- tetragonal Ru2GaAl in P4/mmm: r2SCAN meta-GGA resistivity at 300 K 8.7 μΩ cm
- TiAl2Si in I-4m2, on the lattice of ZrAl2Si: r2SCAN meta-GGA (remark: doubtful) resistivity at 300 K 60.3 μΩ cm
- C54 titanium disilicide: r2SCAN meta-GGA resistivity at 300 K 11.1 μΩ cm [experiment: resistivity = 15 μΩ cm (bulk)]
- trigonal TiV5Al2C4 in P3m1: GGA-PBEsol resistivity at 300 K 21.6 μΩ cm
- tetragonal LuY3Ag2 in P4/mmm: GGA-PBEsol resistivity at 300 K 38.9 μΩ cm
- ZrTiB4 in P6/mmm, 1 + 1 superlattice: GGA-PBEsol (remark: doubtful: two programs disagree under PBEsol) resistivity at 300 K 5.6 μΩ cm
- tetragonal SrPtGa2Si in I4mm: r2SCAN meta-GGA resistivity at 300 K 20.1 μΩ cm
- hexagonal ZrAgCu in P-6m2: GGA-PBEsol resistivity at 300 K 27.2 μΩ cm
- tetragonal LaW2Si2C in P4/mmm: GGA-PBEsol resistivity at 300 K 30.9 μΩ cm
- MgSnCu4 in F-43m: r2SCAN meta-GGA resistivity at 300 K 9.6 μΩ cm
- orthorhombic CuAsTe in Pmn21: GGA-PBEsol resistivity at 300 K 25.5 μΩ cm
- trigonal MgPdInSn in P3m1: r2SCAN meta-GGA resistivity at 300 K 14.1 μΩ cm
- tetragonal SrGa3Si in I4mm: r2SCAN meta-GGA resistivity at 300 K 17.3 μΩ cm
- fluorite-type cobalt disilicide in Fm-3m, biaxial ε∥ = +2%, (111) plane: r2SCAN meta-GGA resistivity at 300 K 10.3 μΩ cm [experiment: unstrained CoSi2 (fluorite, Fm-3m): resistivity = 15 μΩ cm (298 K, approximate)]
- hexagonal HfTa2Nb3N6 in P-6m2: GGA-PBEsol resistivity at 300 K 23.7 μΩ cm
- tetragonal Ti5MoSi2 in P-4m2: GGA-PBEsol (remark: doubtful) resistivity at 300 K 110.4 μΩ cm
- trigonal V2Re in P-3m1: GGA-PBEsol resistivity at 300 K 5.5 μΩ cm
- tetragonal BaAgSi3 in I4mm: GGA-PBEsol resistivity at 300 K 17.3 μΩ cm
- tetragonal BaAgGa6 in P4/mmm: GGA-PBEsol resistivity at 300 K 23.4 μΩ cm
- hexagonal ScPt2Sn in P63/mmc: GGA-PBEsol resistivity at 300 K 20.4 μΩ cm
- hexagonal Zr3Rh2In3 in P-62m: GGA-PBEsol resistivity at 300 K 30.4 μΩ cm
- hexagonal WRh3 in P63/mmc: r2SCAN meta-GGA resistivity at 300 K 21.6 μΩ cm
- TiVGeSi3 in C2: GGA-PBEsol resistivity at 300 K 15.1 μΩ cm
- fluorite-type lanthanum dihydride, (110) plane strained biaxially by +3%, remaining dimensions unchanged: r2SCAN meta-GGA resistivity at 300 K 26.0 μΩ cm [experiment: unstrained LaH2 (Fm-3m): resistivity = 30 μΩ cm (295 K)]
- trigonal Ti4Ga2CN in P-3m1: GGA-PBEsol resistivity at 300 K 29.1 μΩ cm
- delafossite PdCoO2, +1.2% shear, axes [11-20] and [1-100]: GGA-PBEsol resistivity at 300 K 4.4 μΩ cm [experiment: unstrained PdCoO2 (R-3m): resistivity = 3.65 μΩ cm (in the basal plane, 300 K, four top contacts)]
- NbNiB in P-62m: GGA-PBEsol (remark: doubtful) resistivity at 300 K 93.2 μΩ cm
- trigonal Ta2Nb4C3N3 in P3m1: GGA-PBEsol resistivity at 300 K 38.2 μΩ cm
- orthorhombic Ti2Nb2CN3 in Imm2: GGA-PBEsol resistivity at 300 K 23.3 μΩ cm
- cubic nickel disilicide (NiSi2) in Fm-3m, biaxial ε∥ = +1.2%, (111) plane: GGA-PBEsol resistivity at 300 K 11.1 μΩ cm [experiment: unstrained NiSi2 (Fm-3m): resistivity = 50 μΩ cm]
- W3NbC2N2 in Pmm2, on the lattice of Ta3NbC2N2: r2SCAN meta-GGA resistivity at 300 K 41.8 μΩ cm
- orthorhombic ScYPtGa in Amm2: GGA-PBEsol resistivity at 300 K 80.7 μΩ cm